With r2SCAN+D4, we obtain for C4H8PO4N3 [P1] a volume per atom of 9.3 Å³ per atom. Experimentally, C4H8PO4N3 (P1) has a volume of 9.61 Å³/atom (293 K, diffraction).
Calculations on Eu2O7P2 [C2/m] with r2SCAN+rVV10 yield a volume per atom of 14.5 Å³ per atom.
Calculations on CuK2Sb [Cmcm] with HSEsol yield a volume per atom of 31.8 Å³ per atom.
With r²SCAN, we obtain for TlMoF4 [Immm] a volume per atom of 16.8 Å³ per atom.
Calculations on PbS [Pm-3m] with r2SCANh yield a volume per atom of 24.0 Å³ per atom. In experiments on PbS (Fm-3m), the volume is 26.15 Å³/atom (diffraction).
Calculations on NOSbTh2 [I-4m2] with r2SCANh yield a volume per atom of 21.1 Å³ per atom.
Calculations on Na3O4Ru [P2/c] with r²SCAN yield a volume per atom of 11.6 Å³ per atom.
Calculations on AsBiBr3I3 [P-1] with r2SCAN+D4 yield a volume per atom of 38.4 Å³ per atom.
Calculations on CaMg2(SO4)3 [P63/m] with r²SCAN yield a volume per atom of 12.3 Å³ per atom.
With r2SCAN+U, we obtain for IrVCl6 [R-3] a volume per atom of 20.6 Å³ per atom.
Calculations on Au4Cd2Eu [I4/mmm] with r²SCAN yield a volume per atom of 20.7 Å³ per atom.
Calculations on Mo3Ni3BP2 [P-62m] with r²SCAN yield a volume per atom of 11.6 Å³ per atom.